DFT results

Formula  Symmetry  System  Method  Remark  Result  experimental value
YRu2BP  Cmcm  -  PET-OMAD-S (machine-learned potential)  -  E_f -0.74 eV atom⁻¹  -
InGa5Al2P8  Pm  neutral interstitial P (P_{i}), 32-site supercell  r2SCAN  -  largest host-atom relaxation distance 0.663 Å  -
BaTiSe3  P3m1  (11-20) facet, 4.5 Å thin film  MS2  -  calculated bandgap energy 1.88 eV  bulk BaTiSe3 (P31c): band gap 0.2 eV (lowest absorption edge in polarised infrared transmission)
Au8Sn  I4/mmm  -  OFR2  -  calculated bandgap energy 0.00 eV  -
In7P2As4Sb  Cm  -  B3PW91  doubtful: the k-mesh, or the interpolation on it, may be too coarse  calculated widest band gap in the vicinity of the Fermi level 0.571 eV; calculated highest occupied to lowest unoccupied eigenvalue gap 0.571 eV  -
BaMgAu  P4/nmm  (101) surface, 11.9 Å film  HSE06  -  density of states N(E) averaged over approximately EF ± 0.2 eV 0.682 states/eV per atom  -
Sb2AsS2  C2/m  atomically thin sheet, 1 ML  r2SCAN+D3(BJ)  -  cleavage energy Ecl 0.53 J/m2  -
Ti3VC2N2  C2/m  (010) facet, 4.5 Å thin film  r2SCAN  -  vacuum work function 3.72 eV  -